* CrNb3S6 [P6322], spins ferromagnetic: PBE density of states within about 0.4 eV of the Fermi level 0.216 states/eV per atom, spin polarisation near the Fermi level 69.33 %, largest spin moment on one atom 3.006 μB
* PtNi7Si8 [Cm, no. 8], P = 7.5 GPa: rev-vdW-DF2 density of states within about 0.4 eV of the Fermi level 0.274 states/eV per atom
* Bi2Te [P-3m1, no. 164]: PBE+D3 (remark: doubtful) density of states within about 0.4 eV of the Fermi level 0.546 states/eV per atom
* WMo2TaTe8 [Pm]: LDA density of states within about 0.4 eV of the Fermi level 0.338 states/eV per atom
* FeCoB [Cm, no. 8], under uniaxial strain of -1.6% in the [010] direction: PBEsol density of states within about 0.4 eV of the Fermi level 0.885 states/eV per atom, spin polarisation near the Fermi level -27.23 %, largest spin moment on one atom 1.909 μB, energy relative to the unstrained cell 2.103 meV/atom, uniaxial stress, positive in tension -4.958 GPa
* Ta2ReMoS8 [Pmm2, no. 25]: PBE density of states within about 0.4 eV of the Fermi level 0.492 states/eV per atom
* TaNbRu2 [P4mm, no. 99], P = 2 GPa: WC (remark: doubtful: the average over energy may be far from the value at the Fermi level itself, and can even change the other way) density of states within about 0.4 eV of the Fermi level 0.857 states/eV per atom
* Ag5CuSn6 [P-3m1, no. 164], under biaxial strain of -0.5% in the (0001) plane: LDA (VWN) density of states within about 0.4 eV of the Fermi level 0.335 states/eV per atom
* ZrTi6N7 [R-3m, no. 166]: PBE density of states within about 0.4 eV of the Fermi level 0.421 states/eV per atom
* ZrCo2H4 [I41/a, no. 88]: PBEsol density of states within about 0.4 eV of the Fermi level 0.584 states/eV per atom, spin polarisation near the Fermi level -34.07 %, largest spin moment on one atom 1.076 μB
* Si7C4Ge3 [Imm2], +1.5% biaxial strain in the (001) plane: PBE density of states within about 0.4 eV of the Fermi level 0.144 states/eV per atom
* ZrHf7Si8 [Pmmm]: PBE density of states within about 0.4 eV of the Fermi level 0.515 states/eV per atom
* MnGa4 [Im-3m, no. 229]: PBEsol (remark: doubtful) density of states within about 0.4 eV of the Fermi level 0.356 states/eV per atom
* RbAgCuBr4 [P42/mmc, no. 131], +2% (100) biaxial strain, out-of-plane dimension fixed: RPBE density of states within about 0.4 eV of the Fermi level 0.331 states/eV per atom, energy relative to the unstrained cell 3.406 meV/atom, mean in-plane stress, positive in tension 0.661 GPa
* Zr2TiN3 [P2/m, no. 10]: LDA density of states within about 0.4 eV of the Fermi level 0.384 states/eV per atom
* TiTaC2 [P2/m, no. 10], under uniaxial strain of +0.75% in the [001] direction: TPSS density of states within about 0.4 eV of the Fermi level 0.290 states/eV per atom
* PbSi3Ge4 [P3m1], -4.5% biaxial strain in the (0001) plane: revPBE density of states within about 0.4 eV of the Fermi level 0.237 states/eV per atom
* Bi2PCl [P3m1, no. 156]: LDA density of states within about 0.4 eV of the Fermi level 0.389 states/eV per atom
* Ti3AlC2 MAX phase: LDA (remark: doubtful: the average over energy may be far from the value at the Fermi level itself, and can even change the other way) density of states within about 0.4 eV of the Fermi level 0.338 states/eV per atom
* spinel MnFe2O4 [Fd-3m, no. 227]: r2SCAN density of states within about 0.4 eV of the Fermi level 0.131 states/eV per atom, spin polarisation near the Fermi level -99.61 %, largest spin moment on one atom 4.115 μB; vs experiment: ordered moment = 4.6 μB (spinel, for Mn, 4.2 K, tetrahedral A-site average, about 81% Mn, rest Fe, neutron diffraction)
* HfZr2NbO8 [Pmm2, no. 25]: SCAN (remark: doubtful) density of states within about 0.4 eV of the Fermi level 0.252 states/eV per atom
* NbMn2 [P63/mmc], -0.5% uniaxial strain along [11-20]: PBE density of states within about 0.4 eV of the Fermi level 1.465 states/eV per atom, spin polarisation near the Fermi level 0.48 %, largest spin moment on one atom 0.577 μB, energy relative to the unstrained cell 0.200 meV/atom, uniaxial stress, positive in tension -0.952 GPa
* InBN2 [P-6m2, no. 187]: revTPSS density of states within about 0.4 eV of the Fermi level 0.294 states/eV per atom
* B4N3Sb [Amm2]: r2SCAN+rVV10 density of states within about 0.4 eV of the Fermi level 0.104 states/eV per atom
* Ga3Al3N4Sb2 [P3m1, no. 156], same cell size and shape as In3Al3N4Sb2: rev-vdW-DF2 density of states within about 0.4 eV of the Fermi level 0.195 states/eV per atom
* MnPd2Sb [Pm-3m, no. 221]: TPSS density of states within about 0.4 eV of the Fermi level 0.406 states/eV per atom, spin polarisation near the Fermi level -8.64 %, largest spin moment on one atom 3.962 μB; vs experiment: MnPd2Sb (Fm-3m): ordered moment = 4.4 μB (for Mn, magnetic and neutron diffraction study)
* ScAuSi [P-6m2, no. 187]: r2SCAN (remark: doubtful) density of states within about 0.4 eV of the Fermi level 0.175 states/eV per atom
* Zr4Ir7Co [C2/m, no. 12]: BLYP density of states within about 0.4 eV of the Fermi level 0.982 states/eV per atom
* TaNb2WCo8 [R3m], spins ferromagnetic: LAK density of states within about 0.4 eV of the Fermi level 0.876 states/eV per atom, spin polarisation near the Fermi level -20.80 %, largest spin moment on one atom 1.856 μB
* Cs2TlBiBr6 [P4/mmm], P4/mmm order with 33% unlike pairs: PBE (remark: doubtful) density of states within about 0.4 eV of the Fermi level 0.162 states/eV per atom
* RuCoNiGe6 [C2/c, no. 15]: PBEsol density of states within about 0.4 eV of the Fermi level 0.452 states/eV per atom, energy relative to the Imm2 order 0.110 meV/atom
* HfTaMoC3 [C2/c, no. 15], under uniaxial strain of +2% in the [010] direction: PBE density of states within about 0.4 eV of the Fermi level 0.407 states/eV per atom, energy relative to the unstrained cell 5.973 meV/atom, uniaxial stress, positive in tension 8.198 GPa